{"compound": "Au2Er", "space_group": "I4/mmm, tetragonal", "method": "RPBE", "atomic volume [Å^3/atom]": 21, "experiment": "volume = 19.94 Å³/atom (diffraction)"}
{"compound": "corundum-type V2O3", "method": "HSE06+D3", "V spin moment [μ_B]": 1.46, "experiment": "ordered moment = 1.2 μB (for V)"}
{"compound": "scheelite WSrO4", "method": "r2SCAN+D3", "calculated min. direct gap [eV]": 4.96}
{"compound": "KH3Se2O6", "space_group": "Pbcn, orthorhombic", "method": "r2SCANh", "lattice parameter a [Å]": 16.107, "cell length b [Å]": 6.231, "c [Å]": 6.326}
{"compound": "CsCl-type AlSc", "system": "structure from r2SCAN relaxation", "method": "RPA", "heat of formation [eV atom⁻¹]": -0.5}
{"compound": "CdCl2", "space_group": "R-3m", "method": "MS2", "calculated bandgap [eV]": 4.2, "experiment": "band gap = 6.4 eV (single crystal, near-normal-incidence reflectance)"}
{"compound": "millerite (NiS)", "space_group": "R3m", "method": "r2SCAN+D3", "remark": "D3 may have made this false", "lattice parameter a [Å]": 9.452, "c [Å]": 3.115, "experiment": "a = 9.616, c = 3.152 Å (millerite, 298 K, X-ray diffraction)"}
{"compound": "CsCl-type PdLu", "method": "vdW-DF3-opt2", "lattice parameter a [Å]": 3.411, "experiment": "a = 3.415 Å (CsCl type)"}